Calculations on Cd2ICl in P3m1 with r²SCAN+rVV10 yield an average volume per atom of 31.9 Å3/atom.
Calculations on Ca2HgPb in Fm-3m with PBE yield an average volume per atom of 29.2 Å3/atom.
Calculations on KLiHgCl4 in Ama2 with r²SCAN+rVV10 yield an average volume per atom of 26.4 Å3/atom.
Calculations on Na3Fe5O8 in P-4 with r²SCAN+rVV10 yield an average volume per atom of 12.5 Å3/atom.
Experiment gives BiOI (P4/nmm) a volume of 24.34 Å³/atom (295 K, diffraction). With PBE, we obtain for BiOI (bismuth oxide iodide) in P4/nmm an average volume per atom of 28.1 Å3/atom.
Calculations on LiCrVO4F in P-1 with PBE+U yield an average volume per atom of 12.1 Å3/atom.
With r2SCAN, we obtain for Nb5BC4 in Cmcm an average volume per atom of 11.3 Å3/atom.
Calculations on Cu5Mn4F18 in P21/c with r2SCAN yield an average volume per atom of 12.1 Å3/atom.
Calculations on TaVRu2 in P4/mmm with PBE yield an average volume per atom of 14.9 Å3/atom.
Calculations on Zr3N2Se2I2 in P-3m1 with r²SCAN+rVV10 yield an average volume per atom of 22.7 Å3/atom.
With r²SCAN+U, we obtain for Sr2CuTiO5 in P4mm an average volume per atom of 13.2 Å3/atom.
Calculations on BeMnF4 in Cmcm with r²SCAN+U yield an average volume per atom of 10.7 Å3/atom.
Calculations on LiCu3Se3 in Pmmn with r²SCAN+rVV10 yield an average volume per atom of 19.1 Å3/atom.
Calculations on Rb3Fe2Cl9 in P63mc with r²SCAN+U+rVV10 yield an average volume per atom of 25.3 Å3/atom.
Calculations on KHgPb in P63/mmc with r2SCAN yield an average volume per atom of 31.3 Å3/atom.
Calculations on NaSr2NI2 in R-3m with r2SCAN yield an average volume per atom of 28.6 Å3/atom.